DFT results

| Compound | Symmetry | System | observed | Method | Remark | Result |
|---|---|---|---|---|---|---|
| SiO2 | Ima2 | -0.75% uniaxial strain along [100] | unstrained SiO2 (P3121): volume 12.62 Å³/atom (diffraction) | non-SCC DFTB (tight binding) | - | atomic volume 16.8 Å^3/atom |
| Fe2CoNi | P4mm | uniaxially strained by -0.75% along [100] | - | DFT (PBEsol) | doubtful | E_strained − E_unstrained 0.339 meV atom⁻¹ |
| Nb8Ni2SiSb | P422 | - | - | RPBE | - | density of states N(E) averaged over approximately E_F ± 0.4 eV 0.875 states/eV per atom |
| PdCo3 | Cmmm | - | - | LAK | - | magnetic moment per atom 1.53 Bohr magnetons per atom |
| Au2PtSn | Fm-3m | - | - | DFT-LDA | - | calculated E_g 0.00 eV |
| iron palladium (FePd) | R-3m | - | - | PET-OMat-S (machine-learned potential) | - | atomic volume 13.9 Å^3/atom |
| SrMn2As2 | P-3m1 | keeping the SrMn2P2 lattice | - | DFT (r2SCAN) | - | magnetic moment per atom 1.09 Bohr magnetons per atom |
| NaKH2S2 | Pccm | keeping the NaAgH2S2 lattice | - | RPBE+U | - | calculated E_g 3.45 eV |
| vacancy-ordered double perovskite cesium hexaiodostannate | - | - | - | HSEsol | - | calculated smallest direct gap 0.629 eV |
| ordered W0.5Mo0.5Te2 | P-6m2 | P = 4 GPa | - | DFT-LDA | - | atomic volume 22.2 Å^3/atom |
| ScCu2InO4 | P-3m1 | - | - | DFT (PBE) | doubtful | directional harmonic mean hole mass ⟨1/m_h*⟩⁻¹ 2.869 m0 |
| WMo2 | P-3m1 | ε_biax = +1% in the (0001) plane, all other strains zero | - | DFT (PBEsol) | - | density of states N(E) averaged over approximately E_F ± 0.2 eV 0.570 states/eV per atom; mean Fermi speed 7.399 10⁵ m/s; E_strained − E_unstrained 5.724 meV atom⁻¹; direction-averaged in-plane stress σ_ip (positive for tension) 6.312 GPa |
| MgSn3O4 | P4mm | - | - | rev-vdW-DF2 | - | directional harmonic mean hole mass ⟨1/m_h*⟩⁻¹ 0.993 m0 |
| SnGe3Si12 | Cm | +2.4% biaxial strain in the (100) plane | - | PET-MAD-S 1.6 (machine-learned potential) | - | E_strained − E_unstrained 11.32 meV atom⁻¹; direction-averaged in-plane stress σ_ip (positive for tension) 3.476 GPa |
| cristobalite-like boron arsenate | - | uniaxially strained by +3% along [110] | - | DFT (PBE) | - | E_strained − E_unstrained 2.029 meV atom⁻¹; σ_uniaxial (tensile > 0) 2.138 GPa |
| B2 CoGa | - | (110) plane strained biaxially by +3% | - | WC | - | density of states N(E) averaged over approximately E_F ± 0.2 eV 0.648 states/eV per atom; mean Fermi speed 2.668 10⁵ m/s |